Calculated properties

Task: estimate the DFT-PBEsol result for ordered GeTe0.25Se0.75 in R3m.
Answer: unit-cell edge length a 7.977 angstrom, unit cell dimension c 10.08 angstrom, density 5.875 g/cm³, mean nearest-neighbour distance 2.677 angstrom, distance from germanium to the closest atom in its first coordination shell 2.656 angstrom and longest Ge bond length in the first coordination shell 3.059 angstrom

Q: What does DFT (LDA) give for CuAu-ordered GaAlAs2 in P-4m2 (remark: doubtful)?
A: The low-frequency dielectric constant is 13.4.

Task: estimate the DFT-PBE result for V2RhB2 in Pnnm.
Answer: total magnetic moment per atom 0.00 Bohr magnetons per atom

Task: estimate the DFT-PBE result for shandite-type Co3Sn2S2 (AFM, alternating (0001) planes).
Answer: total magnetic moment per atom 0.00 Bohr magnetons per atom
In experiments on Co3Sn2S2 (R-3m), the saturation moment per atom is 0.1412 μB (single crystal, 50 K, saturation magnetisation from M-H loop).

Task: estimate the WC result for YBi2Pb in P4/mmm.
Answer: computed energy band gap 0.00 eV

Task: estimate the DFT-PBE result for Ti3N2O3 in Cm (-1% biaxial strain in the (010) plane).
Answer: volume 11.5 Å³ per atom

Task: estimate the HSEsol result for ordered CdS0.5Se0.5 in P4/mmm.
Answer: computed energy band gap 0.32 eV

Task: estimate the DFT-PBE result for In2GeHfO7 in Cm.
Answer: density 6.154 g/cm³, mean nearest-neighbour distance 1.904 angstrom, cell length b 9.063 angstrom, unit cell dimension c 5.340 angstrom, angle β between the conventional lattice vectors a and c 101.5 degrees and average distance from the Hf site to its 4 nearest neighbors 1.975 angstrom

Task: estimate the PBE+D3(BJ) result for ordered GeS1.5Se0.5 in P3m1.
Answer: volume 20.1 Å³ per atom

Task: estimate the DFT-PBEsol result for BaPbZr2O6 in Amm2.
Answer: lowest optical-branch frequency at the BZ center (negative for an imaginary mode) -39.89 cm^-1

Q: What does DFT (LDA) give for BiOF in Pbcm?
A: The total-energy difference E − E_P4/nmm is -0.18 meV per atom.

Task: estimate the PBE+D4 result for AgZn in R-3m (keeping the CuZn lattice).
Answer: computed energy band gap 0.00 eV
Experiment gives unstrained AgZn (phase not stated) a band gap of 0 eV (metallic, no gap).